Simulation summary

| Crystal | Space group | Case | Functional | Formation energy per atom [eV per atom] | experiment |
|---|---|---|---|---|---|
| O | C2/m | - | r²SCAN | 0.13 | - |
| CrNiAs | P$\bar{6}$2m | - | r2SCAN+rVV10 | -0.35 | - |
| FeB$_{2}$O$_{4}$ | P2$_{1}$/c | - | r2SCAN+U | -2.33 | - |
| Na$_{3}$AgO$_{2}$ | Ibam | - | r²SCAN | -1.16 | - |
| MnSe | P$\bar{4}$3m | - | r2SCAN+rVV10 | -0.86 | MnSe (cubic, Fm-3m): formation enthalpy = -155.6 kJ/mol (298 K) |
| K2Cr3F9 | Amm2 | - | r2SCAN+U | -2.93 | - |
| MnRuO$_{3}$ | Pnma | - | r2SCAN+U | -1.54 | - |
| ScRu$_{2}$Si$_{2}$ | Pbcm | - | r²SCAN | -0.86 | - |
| BaRu(CN)$_{2}$ | P2$_{1}$/m | - | r²SCAN | -0.19 | - |
| LuZnAlGe$_{2}$ | P3m1 | - | r²SCAN | -0.45 | - |
| α-SnSe | Pnma | - | GGA-PBE | -0.43 | formation enthalpy = -89.96 kJ/mol |
| TiVRh | I4mm | - | r²SCAN | -0.49 | - |
| Zr$_{2}$FeNiSi$_{2}$ | P$\bar{6}$2m | spin-unpolarized | r²SCAN | -0.71 | - |
| CaRu2As2 | I4/mmm | - | GGA-PBE | -0.64 | - |
| GeP | F$\bar{4}$3m | - | r2SCAN+rVV10 | 0.33 | GeP (C2/m): formation enthalpy = -21 kJ/mol (298.15 K) |
| Cs$_{2}$AgAuO$_{2}$ | C2/m | - | r²SCAN | -0.88 | - |
| Co$_{2}$Rh$_{4}$GaGe | R$\bar{3}$m | - | GGA-PBE | -0.26 | - |
| antiperovskite Mg$_{3}$BiN | - | - | r²SCAN | -0.64 | - |
| BaCu(SeO$_{3}$)$_{2}$ | C2/c | - | r²SCAN | -1.44 | - |
| Pd2Sb | P4/nmm | no spin | r²SCAN | -0.40 | - |
| RaBaGe | Pnma | - | HSE06 | -0.46 | - |
| MnClF | Pmmn | - | r2SCAN+rVV10 | -2.23 | - |
| Cs$_{2}$AlH$_{3}$ | Cmcm | - | HSEsol | -0.21 | - |
| MnTa$_{2}$O$_{5}$F$_{2}$ | C2/c | - | r2SCAN+U | -3.11 | - |
| Pb$_{2}$BiO$_{2}$(PO$_{4}$) | Cmc2$_{1}$ | - | r²SCAN | -1.79 | - |
| SnGeSeS | R3m | - | r²SCAN | -0.32 | - |
| FeBe$_{5}$ | F$\bar{4}$3m | - | r²SCAN | -0.03 | - |
| Y$_{2}$Hf$_{2}$O$_{7}$ | P2$_{1}$ | - | r²SCAN | -3.80 | - |
| Ca$_{2}$Al$_{3}$As$_{3}$S$_{2}$ | Pmn2$_{1}$ | - | r²SCAN | -1.30 | - |
| Lu$_{6}$RuTe$_{2}$ | P$\bar{6}$2m | - | GGA-PBE | -0.68 | - |
| AsOF$_{3}$ | Imm2 | - | r2SCAN+D4 | -1.74 | - |
| Y2Pt2BiSb | P-4m2 | - | GGA-PBE | -1.13 | - |